First-principles data

1. Bi2YInO6 in Pc: PET-OMat-S (machine-learned potential) V/N 15.1 Å³/atom
2. CrTl in Fd-3m: DFT-HSE06 V/N 22.3 Å³/atom
3. CuAl2 in I4/mmm: DFT-HSE06 V/N 14.6 Å³/atom; vs observed: CuAl2 (I4/mcm): volume 14.96 Å³/atom (diffraction)
4. PdRu8 in I4/mmm: MACE-MPA-0 (machine-learned potential) V/N 14.2 Å³/atom
5. IrCuC4 in Cmmm: DFT-HSE06 V/N 10.7 Å³/atom
6. IrN2 in P21/c: PET-OMat-S (machine-learned potential) V/N 9.4 Å³/atom
7. Ca2Ni4AgSb3 in P-4m2: r2SCAN+rVV10 V/N 18.8 Å³/atom
8. TiSn2NbS8 in P3m1: BEEF-vdW V/N 23.3 Å³/atom
9. MgHf4N5 in I4/m, +1.5% uniaxial strain along [001]: DFT-PBEsol V/N 11.2 Å³/atom
10. MnCoAl2 in P4/mmm: DFT-r2SCAN (remark: doubtful) V/N 12.5 Å³/atom
11. GeSb4Se7 in P-3m1, at 8 GPa: DFT (LDA) V/N 21.9 Å³/atom
12. ordered Ba1.5Ca0.5HfS4 in P-3m1: DFT-PBEsol V/N 28.7 Å³/atom
13. C16H4Cl4N4 in P-1, at 4 GPa: MACE-MPA-0+D3(BJ) (machine-learned potential) (remark: doubtful: it relaxed to a cell whose proportions differ from the given one's by over 8%) V/N 11.0 Å³/atom; vs observed: C16H4Cl4N4 (P-1) at ambient pressure: volume 12.89 Å³/atom (296 K, diffraction)
14. Cd2Hg2Te3S in P1, -2% uniaxial strain along [001]: DFT-r2SCAN V/N 32.6 Å³/atom
15. Au5Al in P4/mmm: DFT-r2SCAN V/N 17.2 Å³/atom
16. Pb4CdSe2Te3 in R3m: PET-OMat-S (machine-learned potential) V/N 41.4 Å³/atom